Relaxed structures from a DFT study of AlSb (F-43m) with Si on 1.56% of the Sb sites (2.7×10²⁰ cm⁻³); periodic array of neutral dopants, at the undoped r2SCAN+rVV10 lattice

They can include metastable forms, forms that only their symmetry keeps from distorting, and reference structures, such as a clean host or a free molecule. Many lattices were held, and may come from another functional.

A doped cell (64 Al, 63 Sb and 1 Si atoms), relaxed in r2SCAN on the undoped crystal's lattice:
128
Lattice="0 12.3163 12.3163 12.3163 0 12.3163 12.3163 12.3163 0" pbc="T T T"
Sb 1.522 1.509 1.509
Sb 4.616 4.616 1.537
Sb 7.701 7.7 1.537
Sb 10.807 10.794 1.509
Al 0.009 3.064 3.064
Al 6.158 3.079 3.079
Al 3.08 6.156 3.081
Al 9.238 6.159 3.079
Al 6.16 9.236 3.081
Al 9.253 12.307 3.064
Sb 4.616 1.537 4.616
Sb 1.534 4.619 4.619
Sb 7.698 4.619 4.619
Sb 4.616 7.7 4.622
Sb 10.779 7.7 4.616
Sb 7.698 10.782 4.619
Sb 13.856 10.777 4.608
Sb 10.777 13.855 4.615
Al 3.08 3.081 6.156
Al 9.238 3.079 6.159
Al 0.009 6.174 6.174
Al 6.158 6.159 6.159
Al 3.081 9.235 6.178
Al 9.235 9.236 6.156
Al 15.393 9.24 6.153
Al 6.143 12.307 6.174
Al 12.319 12.314 6.153
Al 9.239 15.394 6.159
Sb 7.701 1.537 7.7
Sb 4.616 4.622 7.7
Sb 10.779 4.616 7.7
Sb 1.522 7.728 7.728
Sb 7.695 7.7 7.7
Sb 13.856 7.697 7.697
Sb 4.589 10.794 7.728
Sb 10.776 10.777 7.697
Sb 16.936 10.776 7.697
Sb 7.694 13.855 7.698
Sb 13.855 13.857 7.697
Sb 10.777 16.939 7.698
Al 6.16 3.081 9.236
Al 3.081 6.178 9.235
Al 9.235 6.156 9.236
Al 15.393 6.153 9.24
Al 6.138 9.235 9.235
Al 12.315 9.236 9.236
Al 18.479 9.24 9.24
Al 9.232 12.314 9.24
Al 15.396 12.317 9.236
Al 6.143 15.38 9.246
Al 12.319 15.4 9.24
Al 9.253 18.49 9.246
Al 0.123 9.36 9.36
Al 2.956 12.193 9.36
Sb 10.807 1.509 10.794
Sb 7.698 4.619 10.782
Sb 13.856 4.608 10.777
Sb 4.589 7.728 10.794
Sb 10.776 7.697 10.777
Sb 16.936 7.697 10.776
Si 1.54 10.777 10.777
Sb 7.687 10.777 10.777
Sb 13.856 10.777 10.777
Sb 20.024 10.777 10.777
Sb 4.589 13.826 10.759
Sb 10.776 13.857 10.776
Sb 16.936 13.857 10.777
Sb 7.698 16.935 10.771
Sb 13.856 16.945 10.777
Sb 10.807 20.044 10.759
Al 2.956 9.36 12.193
Al 0.123 12.193 12.193
Al 9.253 3.064 12.307
Al 6.143 6.174 12.307
Al 12.319 6.153 12.314
Al 9.232 9.24 12.314
Al 15.396 9.236 12.317
Al 6.138 12.318 12.318
Al 12.315 12.317 12.317
Al 18.479 12.314 12.314
Al 3.081 15.375 12.318
Al 9.235 15.397 12.318
Al 15.393 15.4 12.314
Al 6.16 18.472 12.318
Al 12.314 18.495 12.318
Al 9.257 21.552 12.318
Sb 4.589 10.759 13.826
Sb 13.874 20.044 13.826
Sb 10.777 4.615 13.855
Sb 7.694 7.698 13.855
Sb 13.855 7.697 13.857
Sb 10.776 10.776 13.857
Sb 16.936 10.777 13.857
Sb 7.695 13.853 13.853
Sb 13.856 13.857 13.857
Sb 20.018 13.855 13.855
Sb 10.779 16.938 13.853
Sb 16.934 16.939 13.855
Al 9.239 6.159 15.394
Al 6.143 9.246 15.38
Al 12.319 9.24 15.4
Al 3.081 12.318 15.375
Al 9.235 12.318 15.397
Al 15.393 12.314 15.4
Al 12.315 15.397 15.397
Al 18.473 15.394 15.394
Al 15.386 18.49 15.38
Al 12.314 21.552 15.375
Sb 10.777 7.698 16.939
Sb 7.698 10.771 16.935
Sb 13.856 10.777 16.945
Sb 10.779 13.853 16.938
Sb 16.934 13.855 16.939
Sb 13.862 16.935 16.935
Sb 20.014 16.935 16.935
Sb 16.934 20.014 16.931
Al 9.253 9.246 18.49
Al 6.16 12.318 18.472
Al 12.314 12.318 18.495
Al 15.386 15.38 18.49
Al 12.315 18.472 18.472
Al 18.473 18.476 18.476
Sb 10.807 10.759 20.044
Sb 13.874 13.826 20.044
Sb 16.934 16.931 20.014
Sb 20.018 20.014 20.014
Al 9.257 12.318 21.552
Al 12.314 15.375 21.552
